Calculated properties

rMS-RPBEl run on CrH3 (Pm-3m) finished: magnetic moment per atom = 0.65 μB/atom
r2SCAN run on tetragonal UMn₂Ge₂ (No. 139), +3.6% biaxial strain in the (001) plane, other dimensions held finished: magnetic moment per atom = 2.13 μB/atom [measured: UMn2Ge2 (I4/mmm): net moment = 1.2 μB/atom (roughly, at a low temperature, by pulsed-field magnetisation, on a single crystal)]
MGGAC run on hexagonal YRu₃AlBi (No. 187) finished: magnetic moment per atom = 0.25 μB/atom
r2SCAN run on IrNiPd4 (Amm2), +1.5% biaxial strain in the (001) plane finished: magnetic moment per atom = 0.49 μB/atom
PBEsol run on monoclinic NpSi₂ (No. 15), +2.4% uniaxial strain along [010] finished: magnetic moment per atom = 0.00 μB/atom
LDA run on trigonal MnPbTeO₆ (No. 149) (remark: not the ground state) finished: magnetic moment per atom = 0.33 μB/atom
LDA run on tetragonal TiAg₂Al (No. 123) finished: magnetic moment per atom = 0.00 μB/atom
r2SCAN run on tetragonal FeNi₃ (No. 123), on the lattice of FePt3 (remark: doubtful) finished: magnetic moment per atom = 0.24 μB/atom [measured: unstrained FeNi3 (Cu3Au type, Pm-3m): saturation moment per atom = 1.2 μB (0 K, ordered state)]
BEEF-vdW run on Co5Cu7 (Cmmm) finished: magnetic moment per atom = 0.64 μB/atom
HSE06 run on orthorhombic CoIrAg₁₄ (No. 65) finished: magnetic moment per atom = 0.13 μB/atom
TM run on hexagonal UCoGa (No. 189), +2.4% biaxial strain in the (0001) plane, other dimensions held finished: magnetic moment per atom = 0.48 μB/atom [measured: unstrained UCoGa (P-62m): saturation moment per atom = 0.2167 μB (spontaneous magnetization)]
vdW-DF2 run on MnNbCo4 (F-43m) finished: magnetic moment per atom = 1.26 μB/atom
PBEsol run on monoclinic Co₅B₂ (No. 15) finished: magnetic moment per atom = 0.72 μB/atom
SCAN run on tetragonal FeRh₂In₃ (No. 123) (remark: not the ground state) finished: magnetic moment per atom = 0.37 μB/atom
PBEsol+SOC run on hexagonal DySH (No. 187) finished: magnetic moment per atom = 1.63 μB/atom
optB88-vdW run on Co3Ni (P63/mmc), -2.4% uniaxial strain along [1-100] finished: magnetic moment per atom = 1.34 μB/atom